Calculated properties

Compound & Case & Theory & Remark & Result & expt. \\
\hline
Hf0.5Zr0.5O2 in the antipolar Pbca structure with a cation-site Ti doping level of 6.25% & Hf15Zr15Ti2O64 SQS supercell, one configuration, matched to the polar phase's (111) plane at -2% biaxial strain, own lowest-energy orientation & DFT (PBEsol) & not checked against measurements & calculated energy gap (counting any defect levels) 3.11 eV & - \\
Ti-site-substituted SrTiO3 in the perovskite structure (1 Zr per 4 f.u.) & P1 phase, (001) film, biaxial strain of +3% & DD-PBE0 on r²SCAN+rVV10 geometries & not checked against measurements; for one orientation of the dopants; its symmetry isn't settled & calculated energy gap 4.39 eV & - \\
AbC AcB-stacked antiparallel bilayer HfS2 & vertical pressure P_z = 4 GPa, site labels in bottom-up order, uppercase anions & HSE06 on r²SCAN+rVV10 geometries & not checked against measurements & calculated energy gap 2.03 eV & - \\
α-PbO2-type TiO2 with 5 Ge for Ti in 8 formula units & one quasi-random cell, stress-free, space group P1 & HSE06 on r²SCAN+rVV10 geometries & not checked against measurements; the α-PbO2-type cell's phonons weren't tested & calculated energy gap 4.21 eV & - \\
anatase TiO2 with 1 Zn for Ti and 1 O vacancy in 16 formula units & lowest arrangement found, stress-free, space group Pm & HSE06 on r²SCAN+rVV10 geometries & not checked against measurements & calculated energy gap 3.73 eV & - \\
vacancy-compensated Ca-doped Pca2₁ ZrO2, Ca on 3.12% of cation sites and vacancies on 1.56% of O sites & (001) film, biaxial strain ε = +1%, one Zr31CaO63 quasirandom cell, lowest-lying unconstrained +P to −P path found, 32 f.u. & HSE06 on r²SCAN+rVV10 geometries & - & calculated energy gap (at the transition state) 5.07 eV & - \\
wurtzite GaN with 16.7% Ca and 16.7% Hf on the cation sublattice & (0001) film, ε_xx = ε_yy = 0%, single SQS cell (Ga32Ca8Hf8N48) & DFT (PBEsol) & the same calculation in HSE06 missed its lab check & calculated energy gap (counting any defect levels) 1.27 eV & - \\
w-Al0.75Sc0.25N with 6.25% Hf and 2.08% compensating vacancies on the cation sublattice & (0001) film, ε_xx = ε_yy = -3%, single SQS cell (Al32Sc12Hf3N48) & HSE06 on r²SCAN+rVV10 geometries & this method missed its lab check & calculated energy gap (counting any defect levels) 3.51 eV & - \\
a (100) superlattice of rutile TiO2 and GeO2 & 2 and 2 cation planes in turn, stress-free, space group Pmn21 & DFT-LDA & not checked against measurements & calculated energy gap 1.66 eV & - \\
w-Al0.75Sc0.25N:Y with Y at 16.7% of cation sites & no applied stress, one quasirandom Al28Sc12Y8N48 supercell, single-domain homogeneous reversal by way of the h-BN-type structure & HSE06 on r²SCAN+rVV10 geometries & - & calculated energy gap (at the transition state) 2.52 eV & - \\
superlattice of alternating rutile TiO2 and SiO2 layers in the (100) orientation & periodic 3/1 stack of cation planes, vanishing stress tensor, sp. gr. P2/m & DD-PBE0 on r²SCAN+rVV10 geometries & not checked against measurements & calculated energy gap 2.90 eV & - \\
Ca-doped monoclinic ZrO2 (P21/c) with Ca on 3.12% of cation sites and charge-compensating vacancies on 1.56% of O sites & 0 GPa, Zr31CaO63 quasirandom supercell, single configuration & HSE06 on r²SCAN+rVV10 geometries & not checked against measurements & calculated energy gap (counting any defect levels) 5.19 eV & - \\
cubic perovskite BaSnO3 & - & DD-PBE0 on r²SCAN+rVV10 geometries & - & calculated energy gap 2.90 eV & band gap 2.95 eV (cubic perovskite, single crystal, optical transmission) \\
P42/nmc-phase ZrO2 with 6.25% Ge cation substitution and uncompensated vacancies on 3.12% of the O sites & 0 GPa, Zr30Ge2O62 quasirandom supercell, single configuration & DFT-LDA & not checked against measurements & calculated energy gap (counting any defect levels) 2.62 eV & - \\
180° domain wall on the (010) plane of Pca2_1 Hf0.5Zr0.5O2 & with the tetragonal pattern kept and the polar layers in register, cations ordered in planes that alternate along c, at -2% biaxial strain across the polar axis & r²SCAN+rVV10 & not checked against measurements & calculated energy gap (of a single domain, on the supercell's k-mesh) 4.52 eV; calculated energy gap (with the walls, on the supercell's k-mesh) 4.42 eV; upward shift of the valence band top from its single-domain position 0.12 eV; conduction band edge relative to a single domain's 0.01 eV & - \\
monoclinic (P21/c) ZrO2 with Gd on 6.25% of the cation sites, Sc on 6.25% of the cation sites and compensating vacancies on 3.12% of the O sites & stress-free, one quasi-random Zr28Gd2Sc2O62 cell & DFT (PBEsol) & not checked against measurements; 4f levels left out & calculated energy gap (counting any defect levels) 3.68 eV & - \\
Zr-doped monoclinic HfO2 (P21/c, 25% of cation sites) with the dopants successively filling adjacent cation planes perpendicular to the a axis of the polar phase & fully relaxed Hf24Zr8O64 supercell & HSE06 on r²SCAN+rVV10 geometries & - & calculated energy gap (counting any defect levels) 5.43 eV & - \\
antipolar orthorhombic (Pbca) HfO2 doped with 9.38 cat.% Co, charge-compensated by oxygen vacancies on 4.69% of the O sites & 0 GPa, Hf29Co3O61 quasirandom supercell, single configuration & HSE06 on r²SCAN+rVV10 geometries & not checked against measurements & calculated energy gap (counting any defect levels) 4.08 eV & - \\
rock salt Al0.67Sc0.33N with Lu on 12.5% of the cation sites & stress-free, one quasi-random Al26Sc16Lu6N48 cell & DFT-LDA & the same calculation in HSE06 missed its lab check & calculated energy gap (counting any defect levels) 0.46 eV & - \\
vacancy-compensated Ca-doped Pca2₁ Hf0.5Zr0.5O2, Ca on 3.12% of cation sites and vacancies on 1.56% of O sites & (001) film, ε_xx = ε_yy = -2%, single SQS cell (Zr16Hf15CaO63) & HSE06 on r²SCAN+rVV10 geometries & not checked against measurements & calculated energy gap (counting any defect levels) 5.17 eV & - \\
indium and niobium co-doped HfO2, antipolar orthorhombic phase (Pbca), at 3.12% and 3.12% of cation sites, respectively & 0 GPa, Hf30InNbO64 quasirandom supercell, single configuration & HSE06 on r²SCAN+rVV10 geometries & not checked against measurements & calculated energy gap (counting any defect levels) 4.74 eV & - \\
ZrO2 in the tetragonal P42/nmc structure with Ba replacing 3.12% of the cations, charge-balanced by vacancies on 1.56% of the O sites & Zr31BaO63 SQS supercell, one configuration, matched to the polar phase's (111) plane at +3% biaxial strain, own lowest-energy orientation & DFT (r2SCAN) & not checked against measurements; the tetragonal cell is distorted, and is tetragonal only on average & calculated energy gap (counting any defect levels) 4.17 eV & - \\
(Al, Si)-codoped Hf0.5Zr0.5O2 in the antipolar Pbca structure (12.5% and 6.25% cation substitution, respectively, with compensating vacancies at 3.12% of O sites) & 0 GPa, Hf13Zr13Al4Si2O62 quasirandom supercell, single configuration & HSE06 on r²SCAN+rVV10 geometries & not checked against measurements & calculated energy gap (counting any defect levels) 5.37 eV & - \\
ZrO2 in the tetragonal P42/nmc structure with Al replacing 6.25% of the cations, charge-balanced by vacancies on 1.56% of the O sites & Zr30Al2O63 SQS supercell, one configuration, matched to the polar phase's (111) plane at +3% biaxial strain, own lowest-energy orientation & DFT (PBEsol) & not checked against measurements; the tetragonal cell is distorted, and is tetragonal only on average & calculated energy gap (counting any defect levels) 3.90 eV & - \\